trigonal O₈Si₃Zr (P3, no. 143), [0001] axis strained uniaxially by -0.8% / GLLB-SC / computed band gap Eg: 9.02 eV
Na2Bi2S3Te (Cm), +0.8% uniaxial strain along [100] / PBE0@PBE / computed lowest direct bandgap: 2.559 eV
orthorhombic CTiW (Pna2₁, no. 33) / MACE-MPA-0 (machine-learned potential) / cell volume per atom: 12.7 Å³ per atom
cubic perovskite CaCsF₃ / LDA+U / computed lowest direct bandgap: 6.854 eV
orthorhombic CSi (Imm2, no. 44), -1.5% isotropic strain within the (001) plane / DFT-PBE / total energy per atom referenced to zero strain: 6.031 meV per atom / average of the two in-plane principal stresses (tension taken as positive): -5.920 GPa
monoclinic F₇Fe₂Sr (C2, no. 5) / PBE+U / cell volume per atom: 13.6 Å³ per atom
trigonal Cd₆S₃SeTe₂ (P3m1, no. 156) / Stillinger-Weber (force field) (remark: without LO-TO splitting) / top zone-centre optical mode: 358 cm-1
WReTe4 (P21/m) / rev-vdW-DF2 / mean Te-site bond distance (CN = 3): 2.755 Å
monoclinic Cr₂S₄Ti (C2/m, no. 12), [001] axis strained uniaxially by +1% / SevenNet-0 (machine-learned potential) / total energy per atom referenced to zero strain: 0.515 meV per atom / uniaxial stress σ (positive in tension): 0.990 GPa
orthorhombic ordered SnS₀.₈Se₀.₂ (Immm, no. 71) / PET-MAD-S 1.6 (machine-learned potential) / cell volume per atom: 25.3 Å³ per atom
trigonal ordered W₀.₅Mo₀.₅Se₁.₅Te₀.₅ (P3m1, no. 156), [11̄00] axis strained uniaxially by -1.5% / DFT (LDA) / total energy per atom referenced to zero strain: 2.829 meV per atom / uniaxial stress σ (positive in tension): -2.827 GPa
tetragonal ordered AlAs₀.₅Sb₀.₅ (P4̄m2, no. 115), at the lattice parameters of Ga₂AsSb / DFT-PBE / G_VRH: 33.14 GPa / aggregate Young's modulus Y (VRH): 83.17 GPa / elastic modulus C11: 107.3 GPa / elastic modulus C12: 22.10 GPa / elastic modulus C13: 41.20 GPa
Ni2InSn (Fm-3m) / MACE-MPA-0 (machine-learned potential) / G_VRH: 15.58 GPa / aggregate Young's modulus Y (VRH): 44.61 GPa / ν_VRH: 0.432 / speed of sound (longitudinal, polycrystalline): 3.763 km s⁻¹ / polycrystalline shear wave velocity: 1.302 km s⁻¹ / θD from the mean sound velocity: 175.4 K
CaF2-type NiSi₂, -1.2% isotropic strain within the (001) plane / DFT (r2SCAN) / DOS within ~0.2 eV of EF: 0.278 states/eV per atom / mean Fermi velocity ⟨vF⟩: 7.309 10⁵ m/s
orthorhombic CdHgTe₃Zn (Imm2, no. 44), +1.5% isotropic strain within the (001) plane / DFT-PBEsol (remark: doubtful: the gap is so narrow that the bands may be inverted) / directionally averaged hole effective mass (harmonic mean): 0.074 m_0
Zn3P2 (Ia-3) / PET-OMAD-S (machine-learned potential) / cell volume per atom: 17.9 Å³ per atom; vs lab value: Zn3P2 (P42/nmc): volume 18.59 Å³/atom (diffraction)
trigonal Mo₂PtS₈Ti (P3m1, no. 156), (0001) in-plane biaxial strain of +2%, no out-of-plane cell relaxation / PBE+D3(BJ) / mean nearest-neighbor separation: 2.421 Å / shortest Pt nearest-neighbour distance: 2.354 Å / largest Pt–ligand distance in the first coordination shell: 2.485 Å
hexagonal NiSi (P6₃/mmc, no. 194), wurtzite input cell / DFT-PBE / cell volume per atom: 15.5 Å³ per atom; vs lab value: NiSi (Pnma): volume 12.10 Å³/atom (diffraction)
Al / PBE+D3 / DOS within ~0.2 eV of EF: 0.405 states/eV per atom
rhombohedral LaNd (R3̄m, no. 166) / DFT-PBE / a-axis length: 3.682 Å / length of lattice vector c: 18.15 Å / ρ: 6.622 g/cm³ / mean nearest-neighbor separation: 3.682 Å / shortest La nearest-neighbour distance: 3.682 Å / largest La–ligand distance in the first coordination shell: 3.697 Å
orthorhombic LaMnSi₂ (Cmcm, no. 63), +2% isotropic strain within the (010) plane / DFT-PBEsol / a-axis length: 4.189 Å / b: 17.25 Å / length of lattice vector c: 4.072 Å / ρ: 5.645 g/cm³ / mean nearest-neighbor separation: 2.563 Å / shortest Mn nearest-neighbour distance: 2.358 Å; vs lab value: LaMnSi2 (Cmcm): a = 4.191, b = 17.68, c = 4.073 Å (powder X-ray diffraction, on the paper's own axes)
trigonal BaO₃Sr₂ (P3̄m1, no. 164), P3̄m1 atomic arrangement with 17% mixed pairs / SevenNet-l3i5 (machine-learned potential) / formation energy from the elements: -2.63 eV/atom
BiAs2SbSe3Te3, sheet / DFT (r2SCAN) (remark: doubtful) / VBM depth below vacuum: 5.42 eV
trigonal BN₂Sc (P3m1, no. 156) / DFT-PBEsol (remark: without LO-TO splitting) / top zone-centre optical mode: 1067 cm-1
tetragonal ordered MgSe₀.₈Te₀.₂ (I4̄m2, no. 119) / PET-MAD-S 1.6 (machine-learned potential) / formation energy from the elements: -1.38 eV/atom
MgZnO2 (Pmn21), at 5 GPa / GW (G0W0@PBE) / computed lowest direct bandgap: 3.672 eV; vs lab value: MgZnO2 (alloy, P63mc): band gap 4.5 eV (film)
Mo3WS5Se3 (P3m1), +0.8% biaxial strain in the (0001) plane / PBE+D3(BJ) / total energy per atom referenced to zero strain: 1.746 meV per atom / average of the two in-plane principal stresses (tension taken as positive): 2.054 GPa
tetragonal BSb (P4/nmm, no. 129) / rev-vdW-DF2 / formation energy from the elements: 0.90 eV/atom
orthorhombic As₂Mg₃P₂Sb₂ (Cmm2, no. 35) / DFT-PBEsol / DOS within ~0.2 eV of EF: 0.253 states/eV per atom
monoclinic ordered Ta₀.₄Nb₀.₆N (C2/m, no. 12), at 12 GPa / SevenNet-l3i5 (machine-learned potential) / cell volume per atom: 10.6 Å³ per atom
BiSbSe₃, 2D slab, biaxial in-plane strain ε = +1% / MACE-MPA-0 (machine-learned potential) (remark: without LO-TO splitting) / top zone-centre optical mode: 212 cm-1
tetragonal BaCuFTe (P4/nmm, no. 129) / DFT (LDA) (remark: doubtful) / εs: 13.3